Q: What does r²SCAN give for ordered PtSe₀.₅S₀.₅ (P4̄m2)?
A: The BTE-calculated LTC along the a axis at 300 K using r2SCAN is 51.55 W/m-K, the lattice thermal conductivity along the b axis at 300 K (BTE, r2SCAN) is 51.55 W/m-K, the lattice thermal conductivity along [001] at 300 K obtained by solving the BTE with r2SCAN force constants is 43.54 W/m-K, the phonon MFP at 50% of cumulative κL at 300 K from the Boltzmann transport equation with r2SCAN is 225.0 nm, the isotopically pure average lattice thermal conductivity at 300 K (r2SCAN, BTE) is 49.90 W/m-K and the four-phonon scattering fraction for heat-carrying modes at 300 K from the Boltzmann transport equation with r2SCAN is 8.8 %.

Q: What does r2SCAN+rVV10 give for AgMg₂GaSe₄ (I4̄2m)?
A: The BTE-calculated LTC along the a axis at 300 K using r2SCAN is 2.44 W/m-K, the lattice thermal conductivity along the b axis at 300 K (BTE, r2SCAN) is 2.44 W/m-K, the lattice thermal conductivity along [001] at 300 K obtained by solving the BTE with r2SCAN force constants is 2.27 W/m-K, the phonon MFP at 50% of cumulative κL at 300 K from the Boltzmann transport equation with r2SCAN is 55.9 nm, the isotopically pure average lattice thermal conductivity at 300 K (r2SCAN, BTE) is 2.42 W/m-K and the four-phonon scattering fraction for heat-carrying modes at 300 K from the Boltzmann transport equation with r2SCAN is 24.8 %.

Task: estimate the r²SCAN result for HgCdTe2 (P3m1).
Answer: BTE-calculated LTC along the a axis at 300 K using r2SCAN 1.14 W/m-K, lattice thermal conductivity along the b axis at 300 K (BTE, r2SCAN) 1.14 W/m-K, lattice thermal conductivity along [001] at 300 K obtained by solving the BTE with r2SCAN force constants 1.04 W/m-K, phonon MFP at 50% of cumulative κL at 300 K from the Boltzmann transport equation with r2SCAN 19.9 nm, isotopically pure average lattice thermal conductivity at 300 K (r2SCAN, BTE) 1.11 W/m-K and four-phonon scattering fraction for heat-carrying modes at 300 K from the Boltzmann transport equation with r2SCAN 43.6 %

Q: What does r²SCAN give for AgCuGa₂O₄ (P6̄m2)?
A: The BTE-calculated LTC along the a axis at 300 K using r2SCAN is 19.59 W/m-K, the lattice thermal conductivity along the b axis at 300 K (BTE, r2SCAN) is 19.59 W/m-K, the lattice thermal conductivity along [001] at 300 K obtained by solving the BTE with r2SCAN force constants is 27.65 W/m-K, the phonon MFP at 50% of cumulative κL at 300 K from the Boltzmann transport equation with r2SCAN is 65.0 nm, the isotopically pure average lattice thermal conductivity at 300 K (r2SCAN, BTE) is 22.72 W/m-K and the four-phonon scattering fraction for heat-carrying modes at 300 K from the Boltzmann transport equation with r2SCAN is 10.0 %.

Q: What does r²SCAN give for CdZnSb3As (P41)?
A: The BTE-calculated LTC along the a axis at 300 K using r2SCAN is 4.24 W/m-K, the lattice thermal conductivity along the b axis at 300 K (BTE, r2SCAN) is 4.24 W/m-K, the lattice thermal conductivity along [001] at 300 K obtained by solving the BTE with r2SCAN force constants is 3.30 W/m-K, the phonon MFP at 50% of cumulative κL at 300 K from the Boltzmann transport equation with r2SCAN is 213.8 nm, the isotopically pure average lattice thermal conductivity at 300 K (r2SCAN, BTE) is 3.97 W/m-K and the four-phonon scattering fraction for heat-carrying modes at 300 K from the Boltzmann transport equation with r2SCAN is 9.9 %.

Q: What does r2SCAN+rVV10 give for SiS (Cmc21)?
A: The BTE-calculated LTC along the a axis at 300 K using r2SCAN is 21.44 W/m-K, the lattice thermal conductivity along the b axis at 300 K (BTE, r2SCAN) is 1.39 W/m-K, the lattice thermal conductivity along [001] at 300 K obtained by solving the BTE with r2SCAN force constants is 16.38 W/m-K, the phonon MFP at 50% of cumulative κL at 300 K from the Boltzmann transport equation with r2SCAN is 22.5 nm, the isotopically pure average lattice thermal conductivity at 300 K (r2SCAN, BTE) is 13.23 W/m-K and the four-phonon scattering fraction for heat-carrying modes at 300 K from the Boltzmann transport equation with r2SCAN is 23.7 %.

Q: What does r²SCAN give for BeGaBO4 (I-4)?
A: The BTE-calculated LTC along the a axis at 300 K using r2SCAN is 57.07 W/m-K, the lattice thermal conductivity along the b axis at 300 K (BTE, r2SCAN) is 57.07 W/m-K, the lattice thermal conductivity along [001] at 300 K obtained by solving the BTE with r2SCAN force constants is 72.80 W/m-K, the phonon MFP at 50% of cumulative κL at 300 K from the Boltzmann transport equation with r2SCAN is 248.4 nm, the isotopically pure average lattice thermal conductivity at 300 K (r2SCAN, BTE) is 64.39 W/m-K and the four-phonon scattering fraction for heat-carrying modes at 300 K from the Boltzmann transport equation with r2SCAN is 2.3 %.

Q: What does r2SCAN+rVV10 give for ordered W₀.₂₅Mo₀.₇₅Se₂ (P6̄m2)?
A: The BTE-calculated LTC along the a axis at 300 K using r2SCAN is 50.19 W/m-K, the lattice thermal conductivity along the b axis at 300 K (BTE, r2SCAN) is 50.19 W/m-K, the lattice thermal conductivity along [001] at 300 K obtained by solving the BTE with r2SCAN force constants is 1.42 W/m-K, the phonon MFP at 50% of cumulative κL at 300 K from the Boltzmann transport equation with r2SCAN is 131.1 nm, the isotopically pure average lattice thermal conductivity at 300 K (r2SCAN, BTE) is 37.14 W/m-K and the four-phonon scattering fraction for heat-carrying modes at 300 K from the Boltzmann transport equation with r2SCAN is 1.8 %.

Task: estimate the r²SCAN result for Cu₃In₂GaSe₆ (C2).
Answer: BTE-calculated LTC along the a axis at 300 K using r2SCAN 5.40 W/m-K, lattice thermal conductivity along the b axis at 300 K (BTE, r2SCAN) 5.76 W/m-K, lattice thermal conductivity along [001] at 300 K obtained by solving the BTE with r2SCAN force constants 5.63 W/m-K, phonon MFP at 50% of cumulative κL at 300 K from the Boltzmann transport equation with r2SCAN 221.2 nm, isotopically pure average lattice thermal conductivity at 300 K (r2SCAN, BTE) 5.62 W/m-K and 4-phonon to total scattering rate ratio τ_4ph⁻¹/τ_tot⁻¹ for heat-carrying modes at 300 K (r2SCAN) 16 %

Task: estimate the r²SCAN result for K₃Na₂LiAsP₁₇ (P1).
Answer: BTE-calculated LTC along the a axis at 300 K using r2SCAN 0.28 W/m-K, lattice thermal conductivity along the b axis at 300 K (BTE, r2SCAN) 0.31 W/m-K, lattice thermal conductivity along [001] at 300 K obtained by solving the BTE with r2SCAN force constants 0.29 W/m-K, phonon MFP at 50% of cumulative κL at 300 K from the Boltzmann transport equation with r2SCAN 6.5 nm, isotopically pure average lattice thermal conductivity at 300 K (r2SCAN, BTE) 0.29 W/m-K and four-phonon scattering fraction for heat-carrying modes at 300 K from the Boltzmann transport equation with r2SCAN 31.6 %

Q: What does r2SCAN+rVV10 give for GeAsSe (Pnna)?
A: The BTE-calculated LTC along the a axis at 300 K using r2SCAN is 4.77 W/m-K, the lattice thermal conductivity along the b axis at 300 K (BTE, r2SCAN) is 5.24 W/m-K, the lattice thermal conductivity along [001] at 300 K obtained by solving the BTE with r2SCAN force constants is 0.79 W/m-K, the phonon MFP at 50% of cumulative κL at 300 K from the Boltzmann transport equation with r2SCAN is 46.9 nm, the isotopically pure average lattice thermal conductivity at 300 K (r2SCAN, BTE) is 3.72 W/m-K and the four-phonon scattering fraction for heat-carrying modes at 300 K from the Boltzmann transport equation with r2SCAN is 11.0 %.

Task: estimate the r²SCAN result for NiSi₃P₄ (I4̄2m).
Answer: BTE-calculated LTC along the a axis at 300 K using r2SCAN 48.62 W/m-K, lattice thermal conductivity along the b axis at 300 K (BTE, r2SCAN) 48.62 W/m-K, lattice thermal conductivity along [001] at 300 K obtained by solving the BTE with r2SCAN force constants 41.94 W/m-K, phonon MFP at 50% of cumulative κL at 300 K from the Boltzmann transport equation with r2SCAN 228.2 nm, isotopically pure average lattice thermal conductivity at 300 K (r2SCAN, BTE) 48.30 W/m-K and four-phonon scattering fraction for heat-carrying modes at 300 K from the Boltzmann transport equation with r2SCAN 5.0 %
In the lab, it shows a thermal conductivity of 10 W/(m K) (polycrystal, 300 K, PPMS thermal transport option).

Q: What does r2SCAN+rVV10 give for ordered In₀.₂₅Ga₀.₇₅S (P6₃/mmc)?
A: The BTE-calculated LTC along the a axis at 300 K using r2SCAN is 14.69 W/m-K, the lattice thermal conductivity along the b axis at 300 K (BTE, r2SCAN) is 14.69 W/m-K, the lattice thermal conductivity along [001] at 300 K obtained by solving the BTE with r2SCAN force constants is 1.65 W/m-K, the phonon MFP at 50% of cumulative κL at 300 K from the Boltzmann transport equation with r2SCAN is 152.4 nm, the isotopically pure average lattice thermal conductivity at 300 K (r2SCAN, BTE) is 10.64 W/m-K and the four-phonon scattering fraction for heat-carrying modes at 300 K from the Boltzmann transport equation with r2SCAN is 7.0 %.

Task: estimate the r²SCAN result for NiPd3O8 (C2/m).
Answer: BTE-calculated LTC along the a axis at 300 K using r2SCAN 45.77 W/m-K, lattice thermal conductivity along the b axis at 300 K (BTE, r2SCAN) 67.85 W/m-K, lattice thermal conductivity along [001] at 300 K obtained by solving the BTE with r2SCAN force constants 48.46 W/m-K, phonon MFP at 50% of cumulative κL at 300 K from the Boltzmann transport equation with r2SCAN 108.6 nm, isotopically pure average lattice thermal conductivity at 300 K (r2SCAN, BTE) 58.49 W/m-K and four-phonon scattering fraction for heat-carrying modes at 300 K from the Boltzmann transport equation with r2SCAN 2.0 %

Task: estimate the r2SCAN+rVV10 result for CsDySb2Te5 (Pnma).
Answer: BTE-calculated LTC along the a axis at 300 K using r2SCAN 0.46 W/m-K, lattice thermal conductivity along the b axis at 300 K (BTE, r2SCAN) 0.95 W/m-K, lattice thermal conductivity along [001] at 300 K obtained by solving the BTE with r2SCAN force constants 0.35 W/m-K, phonon MFP at 50% of cumulative κL at 300 K from the Boltzmann transport equation with r2SCAN 17.2 nm, isotopically pure average lattice thermal conductivity at 300 K (r2SCAN, BTE) 0.59 W/m-K and LTC in the direction of easiest heat flow at 300 K from the phonon Boltzmann equation at the r2SCAN level 0.95 W/m-K

Task: estimate the r²SCAN result for Gd2GeO5 (P21/c) (remark: without scattering by spins).
Answer: BTE-calculated LTC along the a axis at 300 K using r2SCAN 1.72 W/m-K, lattice thermal conductivity along the b axis at 300 K (BTE, r2SCAN) 2.40 W/m-K, lattice thermal conductivity along [001] at 300 K obtained by solving the BTE with r2SCAN force constants 2.47 W/m-K, isotopically pure average lattice thermal conductivity at 300 K (r2SCAN, BTE) 2.14 W/m-K and LTC in the direction of easiest heat flow at 300 K from the phonon Boltzmann equation at the r2SCAN level 2.54 W/m-K

Q: What does r²SCAN give for Cu₂CdGeTe₂S₂ (C2)?
A: The BTE-calculated LTC along the a axis at 300 K using r2SCAN is 3.75 W/m-K, the lattice thermal conductivity along the b axis at 300 K (BTE, r2SCAN) is 3.84 W/m-K, the lattice thermal conductivity along [001] at 300 K obtained by solving the BTE with r2SCAN force constants is 3.82 W/m-K, the phonon MFP at 50% of cumulative κL at 300 K from the Boltzmann transport equation with r2SCAN is 119.8 nm, the isotopically pure average lattice thermal conductivity at 300 K (r2SCAN, BTE) is 3.78 W/m-K and the four-phonon scattering fraction for heat-carrying modes at 300 K from the Boltzmann transport equation with r2SCAN is 13.2 %.

Task: estimate the r²SCAN result for ordered Ga₀.₂₅Al₀.₇₅As (P6₃mc).
Answer: BTE-calculated LTC along the a axis at 300 K using r2SCAN 41.12 W/m-K, lattice thermal conductivity along the b axis at 300 K (BTE, r2SCAN) 41.12 W/m-K, lattice thermal conductivity along [001] at 300 K obtained by solving the BTE with r2SCAN force constants 42.61 W/m-K, phonon MFP at 50% of cumulative κL at 300 K from the Boltzmann transport equation with r2SCAN 401.2 nm, isotopically pure average lattice thermal conductivity at 300 K (r2SCAN, BTE) 42.28 W/m-K and four-phonon scattering fraction for heat-carrying modes at 300 K from the Boltzmann transport equation with r2SCAN 11.0 %

Q: What does r2SCAN+rVV10 give for Cs2RbBiTe3 (P213)?
A: The BTE-calculated LTC along the a axis at 300 K using r2SCAN is 0.22 W/m-K, the lattice thermal conductivity along the b axis at 300 K (BTE, r2SCAN) is 0.22 W/m-K, the lattice thermal conductivity along [001] at 300 K obtained by solving the BTE with r2SCAN force constants is 0.22 W/m-K, the phonon MFP at 50% of cumulative κL at 300 K from the Boltzmann transport equation with r2SCAN is 9.7 nm, the isotopically pure average lattice thermal conductivity at 300 K (r2SCAN, BTE) is 0.22 W/m-K and the four-phonon scattering fraction for heat-carrying modes at 300 K from the Boltzmann transport equation with r2SCAN is 9.0 %.

Task: estimate the r²SCAN result for scheelite-type SrMoO4 (I41/a).
Answer: BTE-calculated LTC along the a axis at 300 K using r2SCAN 3.89 W/m-K, lattice thermal conductivity along the b axis at 300 K (BTE, r2SCAN) 3.89 W/m-K, lattice thermal conductivity along [001] at 300 K obtained by solving the BTE with r2SCAN force constants 3.32 W/m-K, phonon MFP at 50% of cumulative κL at 300 K from the Boltzmann transport equation with r2SCAN 16.6 nm, isotopically pure average lattice thermal conductivity at 300 K (r2SCAN, BTE) 3.75 W/m-K and four-phonon scattering fraction for heat-carrying modes at 300 K from the Boltzmann transport equation with r2SCAN 7.7 %
Experiment gives it a thermal conductivity of 4.2 W/(m K) (in the basal plane, 300 K) and a thermal conductivity of 4.16 W/(m K) (along c, 295 K, quoted from Flournoy and Brixner 1965).

Task: estimate the r²SCAN result for Zn3InAlO6 (R3m).
Answer: BTE-calculated LTC along the a axis at 300 K using r2SCAN 30.55 W/m-K, lattice thermal conductivity along the b axis at 300 K (BTE, r2SCAN) 30.55 W/m-K, lattice thermal conductivity along [001] at 300 K obtained by solving the BTE with r2SCAN force constants 15.01 W/m-K, phonon MFP at 50% of cumulative κL at 300 K from the Boltzmann transport equation with r2SCAN 129.1 nm, isotopically pure average lattice thermal conductivity at 300 K (r2SCAN, BTE) 26.54 W/m-K and four-phonon scattering fraction for heat-carrying modes at 300 K from the Boltzmann transport equation with r2SCAN 7.4 %

Task: estimate the r2SCAN+rVV10 result for ordered MgTe₀.₅S₀.₅ (I4̄2d).
Answer: BTE-calculated LTC along the a axis at 300 K using r2SCAN 8.57 W/m-K, lattice thermal conductivity along the b axis at 300 K (BTE, r2SCAN) 8.57 W/m-K, lattice thermal conductivity along [001] at 300 K obtained by solving the BTE with r2SCAN force constants 8.22 W/m-K, phonon MFP at 50% of cumulative κL at 300 K from the Boltzmann transport equation with r2SCAN 139.7 nm, isotopically pure average lattice thermal conductivity at 300 K (r2SCAN, BTE) 8.78 W/m-K and four-phonon scattering fraction for heat-carrying modes at 300 K from the Boltzmann transport equation with r2SCAN 10.1 %

Task: estimate the r²SCAN result for HfSnO₄ (P2₁2₁2).
Answer: BTE-calculated LTC along the a axis at 300 K using r2SCAN 15.28 W/m-K, lattice thermal conductivity along the b axis at 300 K (BTE, r2SCAN) 14.65 W/m-K, lattice thermal conductivity along [001] at 300 K obtained by solving the BTE with r2SCAN force constants 9.11 W/m-K, phonon MFP at 50% of cumulative κL at 300 K from the Boltzmann transport equation with r2SCAN 64.1 nm, isotopically pure average lattice thermal conductivity at 300 K (r2SCAN, BTE) 13.16 W/m-K and four-phonon scattering fraction for heat-carrying modes at 300 K from the Boltzmann transport equation with r2SCAN 2.7 %

Task: estimate the r²SCAN result for ZnCoS₂ (P4̄m2) (remark: without scattering by spins).
Answer: BTE-calculated LTC along the a axis at 300 K using r2SCAN 36.47 W/m-K, lattice thermal conductivity along the b axis at 300 K (BTE, r2SCAN) 36.47 W/m-K, lattice thermal conductivity along [001] at 300 K obtained by solving the BTE with r2SCAN force constants 31.42 W/m-K, isotopically pure average lattice thermal conductivity at 300 K (r2SCAN, BTE) 37.41 W/m-K and LTC in the direction of easiest heat flow at 300 K from the phonon Boltzmann equation at the r2SCAN level 36.47 W/m-K

Task: estimate the r²SCAN result for Sr3MoO6 (P21/c).
Answer: BTE-calculated LTC along the a axis at 300 K using r2SCAN 1.56 W/m-K, lattice thermal conductivity along the b axis at 300 K (BTE, r2SCAN) 1.52 W/m-K, lattice thermal conductivity along [001] at 300 K obtained by solving the BTE with r2SCAN force constants 1.66 W/m-K, phonon MFP at 50% of cumulative κL at 300 K from the Boltzmann transport equation with r2SCAN 10.5 nm, isotopically pure average lattice thermal conductivity at 300 K (r2SCAN, BTE) 1.62 W/m-K and four-phonon scattering fraction for heat-carrying modes at 300 K from the Boltzmann transport equation with r2SCAN 20.0 %

Q: What does r²SCAN give for Mg2W3O8 (Cm)?
A: The BTE-calculated LTC along the a axis at 300 K using r2SCAN is 7.39 W/m-K, the lattice thermal conductivity along the b axis at 300 K (BTE, r2SCAN) is 15.73 W/m-K, the lattice thermal conductivity along [001] at 300 K obtained by solving the BTE with r2SCAN force constants is 18.48 W/m-K, the phonon MFP at 50% of cumulative κL at 300 K from the Boltzmann transport equation with r2SCAN is 78.8 nm, the isotopically pure average lattice thermal conductivity at 300 K (r2SCAN, BTE) is 14.20 W/m-K and the four-phonon scattering fraction for heat-carrying modes at 300 K from the Boltzmann transport equation with r2SCAN is 3.0 %.

Q: What does r²SCAN give for Cu₂MgIn₂S₅ (Cm)?
A: The BTE-calculated LTC along the a axis at 300 K using r2SCAN is 5.11 W/m-K, the lattice thermal conductivity along the b axis at 300 K (BTE, r2SCAN) is 6.24 W/m-K, the lattice thermal conductivity along [001] at 300 K obtained by solving the BTE with r2SCAN force constants is 5.23 W/m-K, the phonon MFP at 50% of cumulative κL at 300 K from the Boltzmann transport equation with r2SCAN is 145.7 nm, the isotopically pure average lattice thermal conductivity at 300 K (r2SCAN, BTE) is 5.55 W/m-K and the four-phonon scattering fraction for heat-carrying modes at 300 K from the Boltzmann transport equation with r2SCAN is 17.4 %.

Q: What does r²SCAN give for ScSbO4 (P21/c)?
A: The BTE-calculated LTC along the a axis at 300 K using r2SCAN is 20.45 W/m-K, the lattice thermal conductivity along the b axis at 300 K (BTE, r2SCAN) is 20.43 W/m-K, the lattice thermal conductivity along [001] at 300 K obtained by solving the BTE with r2SCAN force constants is 23.94 W/m-K, the phonon MFP at 50% of cumulative κL at 300 K from the Boltzmann transport equation with r2SCAN is 71.1 nm, the isotopically pure average lattice thermal conductivity at 300 K (r2SCAN, BTE) is 21.88 W/m-K and the four-phonon scattering fraction for heat-carrying modes at 300 K from the Boltzmann transport equation with r2SCAN is 2.9 %.

Q: What does r²SCAN give for ordered GaSb₀.₅P₀.₅ (I4̄2d)?
A: The BTE-calculated LTC along the a axis at 300 K using r2SCAN is 28.51 W/m-K, the lattice thermal conductivity along the b axis at 300 K (BTE, r2SCAN) is 28.51 W/m-K, the lattice thermal conductivity along [001] at 300 K obtained by solving the BTE with r2SCAN force constants is 25.44 W/m-K, the phonon MFP at 50% of cumulative κL at 300 K from the Boltzmann transport equation with r2SCAN is 293.0 nm, the isotopically pure average lattice thermal conductivity at 300 K (r2SCAN, BTE) is 28.59 W/m-K and the four-phonon scattering fraction for heat-carrying modes at 300 K from the Boltzmann transport equation with r2SCAN is 13.5 %.

Q: What does r²SCAN give for VSe (P6₃/mmc) (remark: without scattering by spins)?
A: The BTE-calculated LTC along the a axis at 300 K using r2SCAN is 15.30 W/m-K, the lattice thermal conductivity along the b axis at 300 K (BTE, r2SCAN) is 15.30 W/m-K, the lattice thermal conductivity along [001] at 300 K obtained by solving the BTE with r2SCAN force constants is 23.92 W/m-K, the isotopically pure average lattice thermal conductivity at 300 K (r2SCAN, BTE) is 19.29 W/m-K and the LTC in the direction of easiest heat flow at 300 K from the phonon Boltzmann equation at the r2SCAN level is 23.92 W/m-K.

Q: What does r2SCAN+rVV10 give for Ca₂CdBi₂ (Pnma)?
A: The BTE-calculated LTC along the a axis at 300 K using r2SCAN is 0.62 W/m-K, the lattice thermal conductivity along the b axis at 300 K (BTE, r2SCAN) is 0.99 W/m-K, the lattice thermal conductivity along [001] at 300 K obtained by solving the BTE with r2SCAN force constants is 0.79 W/m-K, the phonon MFP at 50% of cumulative κL at 300 K from the Boltzmann transport equation with r2SCAN is 25.1 nm, the isotopically pure average lattice thermal conductivity at 300 K (r2SCAN, BTE) is 0.81 W/m-K and the four-phonon scattering fraction for heat-carrying modes at 300 K from the Boltzmann transport equation with r2SCAN is 16.4 %.

Q: What does r²SCAN give for AgCuB₂Se₄ (P222₁)?
A: The BTE-calculated LTC along the a axis at 300 K using r2SCAN is 1.01 W/m-K, the lattice thermal conductivity along the b axis at 300 K (BTE, r2SCAN) is 1.46 W/m-K, the lattice thermal conductivity along [001] at 300 K obtained by solving the BTE with r2SCAN force constants is 1.17 W/m-K, the phonon MFP at 50% of cumulative κL at 300 K from the Boltzmann transport equation with r2SCAN is 28.2 nm, the isotopically pure average lattice thermal conductivity at 300 K (r2SCAN, BTE) is 1.25 W/m-K and the four-phonon scattering fraction for heat-carrying modes at 300 K from the Boltzmann transport equation with r2SCAN is 17.2 %.